Simulation summary

Formula  Symmetry  Case  Method  Remark  Result  expt.
InBNSb  R3m  -  DFT-LDA  -  mean density of states in a window of roughly ±0.2 eV centred on E_F 0.121 states/eV per atom  -
D022 NbAl3  I4/mmm  -  DFT (PBEsol)  doubtful  bulk resistivity at room temperature 21.2 μΩ·cm  -
antifluorite potassium telluride  -  +2% uniaxial strain along [001]  WC  doubtful  hole effective mass (harmonic mean over directions) 6.957 m0  -
Ni2AgIn  Fm-3m  -  PET-OMat-S (machine-learned potential)  -  atomic volume 14.7 Å³/atom  -
HfZrN2  P-6m2  -  r2SCAN meta-GGA  -  bulk modulus B 267 GPa  -
ZrCoBi  F-43m  -  PET-OMAD-S (machine-learned potential)  -  VRH shear modulus G 66.01 GPa; aggregate Young's modulus Y (VRH) 167.9 GPa; elastic constant C11 247.3 GPa; elastic constant C12 60.37 GPa; elastic constant C44 52.15 GPa; Hill-averaged Poisson ratio 0.272  Poisson's ratio 0.278 (polycrystal, 295 K, ultrasonic speeds of sound)
Cs2RbI3  P-3m1  -  DFT-LDA  -  bulk modulus B 17 GPa  -
wurtzite silicon carbide  -  +2.4% uniaxial strain along [0001]  DFT (PBEsol)  -  strain energy E_s 9.624 meV per atom; uniaxial normal stress (compression negative) 12.32 GPa  -